DFT results

Q: What does HSE06 hybrid DFT give for Rb$_2$AgTbCl$_6$ (space group #225) (remark: 4f levels left out)?
A: The calculated least direct gap is 5.58 eV and the calculated band gap with spin-orbit coupling is 5.02 eV.

Task: estimate the HSE06 hybrid DFT result for CaMnO3 (space group Pnma).
Answer: calculated least direct gap 2.59 eV
Experimentally, CaMnO3 (Pnma) has a band gap of 1.55 eV (onset of optical conductivity).

Q: What does HSEsol give for In$_2$TeSe (space group #187)?
A: The calculated least direct gap is 0.72 eV, the calculated band gap with spin-orbit coupling is 0.59 eV, the density is 5.62 g/cm³ and the energy above competing phases is 20 meV/atom.

Task: estimate the r2SCAN+U result for SrNiO$_2$ (space group #63).
Answer: calculated least direct gap 1.72 eV

Task: estimate the HSE06 hybrid DFT result for GaAl$_3$P$_4$ (space group #215).
Answer: calculated least direct gap 2.30 eV

Task: estimate the HSE06 hybrid DFT result for Mn2InCr3Se8 (space group R-3m).
Answer: calculated least direct gap 1.51 eV, density 5.28 g/cm³ and energy above competing phases 25 meV/atom

Q: What does HSE06 hybrid DFT give for Bi4Mn3ScO12 (space group C2)?
A: The calculated least direct gap is 2.37 eV.

Task: estimate the HSE06 hybrid DFT result for BaCdOS (space group #63).
Answer: calculated least direct gap 2.78 eV, calculated band gap with spin-orbit coupling 2.78 eV, density 5.68 g/cm³ and energy above competing phases 91 meV/atom

Task: estimate the HSE06+D3 result for bismutocolumbite (BiNbO$_4$).
Answer: calculated least direct gap 4.45 eV, density 7.51 g/cm³ and energy above competing phases -39 meV/atom
In the lab, BiNbO4 (phase not stated) shows a density of 7.297 g/cm³ (from XRD lattice parameters). In the lab, BiNbO4 (P-1) shows an optical gap of 3.36 eV (at an unstated temperature, by diffuse reflectance, on a polycrystal).

Q: What does HSE06 hybrid DFT give for GeV2O7 (space group Pa-3)?
A: The calculated least direct gap is 4.10 eV, the density is 3.25 g/cm³ and the energy above competing phases is -5 meV/atom.

Q: What does HSE06 hybrid DFT give for Cu2CdSnTe2Se2 (space group C2)?
A: The calculated least direct gap is 0.69 eV and the calculated band gap with spin-orbit coupling is 0.55 eV.

Q: What does HSE06 hybrid DFT give for Tl$_2$Ag$_2$HfTe$_4$ (space group #12)?
A: The calculated least direct gap is 0.70 eV, the density is 8.05 g/cm³ and the energy above competing phases is 22 meV/atom.

Task: estimate the HSE06 hybrid DFT result for GaAl2Te3 (space group C2/m).
Answer: calculated least direct gap 2.08 eV

Q: What does HSE06 hybrid DFT give for Na$_2$AgP (space group #63)?
A: The calculated least direct gap is 1.31 eV.

Q: What does HSE06 hybrid DFT give for Mg$_2$VO$_3$ (space group #164)?
A: The calculated least direct gap is 3.52 eV.

Task: estimate the HSE06 hybrid DFT result for Cd$_5$TeSe$_4$ (space group #156).
Answer: calculated least direct gap 0.86 eV
When CdSe0.8Te0.2 (alloy, P63mc) is measured, the band gap is 1.56 eV (film, optical absorption).

Task: estimate the HSE06 hybrid DFT result for InSiTe3 (space group R-3).
Answer: calculated least direct gap 1.36 eV

Q: What does HSE06 hybrid DFT give for Zn$_3$Ga$_2$Se$_6$ (space group #8)?
A: The calculated least direct gap is 2.16 eV, the calculated band gap with spin-orbit coupling is 2.07 eV, the density is 5.03 g/cm³ and the energy above competing phases is 20 meV/atom.

Task: estimate the r2SCAN+U result for triclinic perovskite BiNiO$_3$.
Answer: calculated least direct gap 1.10 eV and calculated band gap with spin-orbit coupling 0.90 eV
Measurements on it find a band gap of 1.1 eV (triclinic distorted perovskite, powder, soft X-ray emission and absorption).

Q: What does HSE06 hybrid DFT give for RbW$_2$O$_6$ (space group #160)?
A: The calculated least direct gap is 0.55 eV, the density is 6.69 g/cm³ and the energy above competing phases is 46 meV/atom.

Task: estimate the HSE06 hybrid DFT result for BaY$_2$ZnO$_5$ (space group #62).
Answer: calculated least direct gap 4.72 eV

Task: estimate the r2SCANh result for Ba$_5$Ta$_2$O$_{10}$ (space group #36).
Answer: calculated least direct gap 4.30 eV, calculated band gap with spin-orbit coupling 4.23 eV, density 6.91 g/cm³ and energy above competing phases 6 meV/atom

Q: What does HSE06 hybrid DFT give for BaSrCe$_2$O$_6$ (space group #11)?
A: The calculated least direct gap is 4.17 eV.

Q: What does HSE06 hybrid DFT give for NaMn$_2$(PO$_4$)(P$_2$O$_7$) (space group #15)?
A: The calculated least direct gap is 2.95 eV.

Q: What does HSE06 hybrid DFT give for ZnSiAsP (space group #9)?
A: The calculated least direct gap is 1.79 eV.

Task: estimate the HSE06 hybrid DFT result for Sb$_2$O$_2$Se (space group #139).
Answer: calculated least direct gap 1.55 eV and calculated band gap with spin-orbit coupling 0.53 eV

Task: estimate the HSE06 hybrid DFT result for SrGaO(BO$_3$) (space group #37).
Answer: calculated least direct gap 5.64 eV and calculated band gap with spin-orbit coupling 5.64 eV

Q: What does HSE06 hybrid DFT give for CuCdAlTe$_3$ (space group #8)?
A: The calculated least direct gap is 1.46 eV.

Q: What does HSE06 hybrid DFT give for Cu$_2$SnSe$_2$S (space group #36)?
A: The calculated least direct gap is 0.43 eV.

Q: What does HSE06+D3 give for GaAl$_2$P$_3$ (space group #9)?
A: The calculated least direct gap is 2.58 eV, the density is 3.02 g/cm³ and the energy above competing phases is 4 meV/atom.

Task: estimate the HSE06 hybrid DFT result for Li$_2$CN$_2$ (space group #139).
Answer: calculated least direct gap 4.88 eV

Q: What does r2SCAN+rVV10 give for Ba(N$_3$)$_2$ (space group #11)?
A: The calculated least direct gap is 4.22 eV.